* ScAlN2 [P3m1], (11-20) surface, 10.0 Å film: WC conduction band minimum below the vacuum level 1.70 eV
* TiSiC2 [P3m1], neutral Ti vacancy (site 2 of 4), 48-atom cell: GGA-PBE (remark: doubtful: the moment doesn't fit the electron count, so bands are partly filled on this k-mesh) net spin magnetic moment per cell 1.361 Bohr magnetons, largest atomic spin magnetic moment 0.329 Bohr magnetons
* alpha-titanium trichloride: r²SCAN+D3(BJ) electronic DOS in a window of about ±0.4 eV centered on the Fermi energy 0.601 states/eV per atom, spin polarization near EF 99.87 %, largest atomic spin magnetic moment 0.866 Bohr magnetons
* tetragonal hafnium oxide: r²SCAN (remark: doubtful: it includes the strain energy of another functional's geometry) enthalpy of formation -3.87 eV per atom [observed: HfO2 (phase not stated): formation enthalpy -271.5 kcal/mol (298 K)]
* Na2Cu4S3 [C2/m], Cu_Na (q = 0) center (13-fold site), 36-atom cell, from the pure elements: PET-OMAD-S+D3(BJ) (machine-learned potential) E_form 2.48 eV
* TaCoW2 [F-43m], V_Ta (q = 0) center, 32-atom cell: r²SCAN (remark: not the ground state) mean outward displacement of first-shell atoms from the defect site -0.022 angstrom, maximum host-atom displacement Δr_max 0.063 angstrom
* LuAl3O6 [R3], Hg substituting for Lu, 1 in 4: r²SCAN lattice constant a 4.998 angstrom, c-axis lattice parameter 13.26 angstrom, doped-site bond distance d_avg, averaged over the 6 nearest neighbours 2.306 angstrom, atomic volume change ΔΩ/Ω0 0.544 %
* Fe2CoNi [P4/mmm], (110) surface, 8.2 Å film: GGA-PBE mean distance to the closest neighbouring atom 2.406 angstrom, film thickness (nucleus to nucleus) 6.360 angstrom, min. internuclear distance 2.381 angstrom
* Hf2TiCN2 [I4/mmm]: r²SCAN+SOC electronic DOS in a window of about ±0.2 eV centered on the Fermi energy 0.264 states/eV per atom
* WMoSSe3 [P3m1], V_Se (q = 0) center (site 1 of 3), 24-atom cell: PBE+D3(BJ) mean outward displacement of first-shell atoms from the defect site -0.030 angstrom, maximum host-atom displacement Δr_max 0.044 angstrom
* K2CdZnBi2 [P-6m2], (11-20) surface, 4.8 Å film: HSE conduction band minimum below the vacuum level 2.42 eV
* TaNbO5 [Cm], (010) surface, 9.6 Å film: HSE06@PBE valence band maximum below the vacuum level 7.34 eV
* CoPtCu [P3m1], (11-20) surface, 4.0 Å film: GGA-PBE work function φ 4.80 eV
* WMoS4 [P-6m2], Ta substituting for W, 1 in 4: vdW-DF-C09 (remark: doubtful: it includes the strain energy of another functional's geometry) substitution energy -0.71 eV
* Pb2SnSe3 [I4/mmm], (100) surface, 8.6 Å film: DFT-LDA (remark: doubtful: it includes the strain energy of another functional's geometry) γ_surf 0.38 J m⁻²
* Cr3Si-type Nb3Sb: LAK enthalpy of formation -0.35 eV per atom
* LiO4I [I4_1/a]: MACE-MPA-0+D3(BJ) (machine-learned potential) (remark: doubtful: it relaxed to a cell whose proportions differ from the given one's by over 8%) average volume per atom 13.2 Å³/atom [observed: LiO4I (P21/c): volume 14.40 Å³/atom (diffraction)]
* Suzuki-type Li6MgCl8 [Fm-3m], neutral Cl vacancy (5-fold site), 30-atom cell: DFT-LDA (remark: doubtful) net spin magnetic moment per cell 0.111 Bohr magnetons, largest atomic spin magnetic moment 0.009 Bohr magnetons
* CsO (cesium peroxide) [Immm], S_O center, 1 in 16: r²SCAN lattice constant a 4.387 angstrom, lattice parameter b 6.544 angstrom, c-axis lattice parameter 7.642 angstrom, mean dopant–nearest-neighbour distance 1.685 angstrom, atomic volume change ΔΩ/Ω0 3.776 %
* LiBGeO4 [I-4]: GGA-PBEsol calculated minimum direct energy gap 4.970 eV
* Cd5ZnSSe5 [Pm], Zn_Cd (q = 0) center (site 5 of 5), 24-atom cell: HSE03 calculated maximum gap around the Fermi energy 1.319 eV, calculated energy of the lowest unoccupied state relative to the highest occupied state 1.319 eV
* molybdenite (molybdenum disulfide) [P6_3/mmc], Fe_Mo center, 1 in 8: PBE+D3(BJ) lattice constant a 3.148 angstrom, c-axis lattice parameter 12.01 angstrom, doped-site bond distance d_avg, averaged over the 6 nearest neighbours 2.328 angstrom, atomic volume change ΔΩ/Ω0 -0.527 %
* In4Ga2Al2SbAs7 [Amm2]: GGA-PBEsol (remark: doubtful: the gap is so narrow that the bands may be crossed or inverted) calculated band gap Eg 0.07 eV
* BaSrOI2 [Ima2]: PBE+D3 (remark: doubtful: it includes the strain energy of another functional's geometry) Sr2OI2–Ba2OI2 mixing energy (Ibam endmembers as reference) 6.840 meV atom⁻¹
* MgV2O6 (magnesium metavanadate) [C2/m]: BLYP (remark: doubtful: it includes the strain energy of another functional's geometry) enthalpy of formation -2.68 eV per atom
* BeHgZn2Te4 [Pmm2], As_Te center (next to 2 Be and 2 Hg), 1 in 16: GGA-PBEsol substitution energy 0.79 eV
* Cs4PBr [R-3m]: PET-OMat-S (machine-learned potential) enthalpy of formation -0.74 eV per atom
* Sr2CuO3 (distrontium cuprate) [Immm], (001) surface, 6.4 Å film: GGA-PBE γ_surf 0.57 J m⁻²
* Ga3AlAs3Sb [P3m1], (11-20) surface, 8.3 Å film: PBE+D4 (remark: doubtful: it includes the strain energy of another functional's geometry) γ_surf 0.69 J m⁻²
* HfPtSi2 [Pmn2_1]: GGA-PBEsol electronic DOS in a window of about ±0.4 eV centered on the Fermi energy 0.343 states/eV per atom
* Y2Ti2GeSi [P4mm]: DFT-LDA lattice constant a 3.958 angstrom, c-axis lattice parameter 7.485 angstrom
* cubic Laves phase HfZn2, Au_Zn center, 1 in 16: GGA-PBE electronic DOS in a window of about ±0.4 eV centered on the Fermi energy 0.913 states/eV per atom